{"compound": "C15 Co2Ti", "system": "Co-site Pb, 1 in every 16 substituted", "method": "LDA", "average DOS within approximately ±0.4 eV of the Fermi level [states/eV per atom]": 1.557, "cell spin magnetic moment [Bohr magnetons]": 0.005, "maximum local spin moment [Bohr magnetons]": 0.001}
{"compound": "Cu11NiPt4", "space_group": "Fmmm, No. 69", "system": "Cu-site Au (site 5 of 5), 1 in every 22 substituted", "method": "SCAN+rVV10", "average DOS within approximately ±0.4 eV of the Fermi level [states/eV per atom]": 0.636}
{"compound": "Al3Au2Hf3Rh", "space_group": "P-62m, No. 189", "method": "r²SCAN", "volume per atom [Å^3/atom]": 17.6}
{"compound": "Hf2Mg3N6Ta", "space_group": "C2/m, No. 12", "system": "neutral O in an interstitial position, supercell size: 36 atoms", "method": "r²SCAN", "largest host-atom relaxation distance [Å]": 0.395}
{"compound": "AgAl3Cu2Y3", "space_group": "P-6, No. 174", "method": "r²SCAN", "ΔHf [eV per atom]": -0.49}
{"compound": "ZnInSn", "space_group": "F-43m", "method": "r2SCAN+SOC", "average DOS within approximately ±0.4 eV of the Fermi level [states/eV per atom]": 0.414}
{"compound": "ordered LiIn0.5Al0.5Se2", "space_group": "I-42m, No. 121", "system": "neutral In-on-Al antisite defect, supercell size: 40 atoms", "method": "DD-RSH-CAM", "computed largest spacing between adjacent energy levels near the Fermi level [eV]": 3.127, "computed energy gap between occupied and unoccupied states [eV]": 3.127}
{"compound": "InRh2U2", "space_group": "P4/mbm, No. 127", "method": "PBEsol+SOC", "remark": "doubtful", "computed band gap [eV]": 0.00, "measured": "band gap = 0 eV (a metal, no gap)"}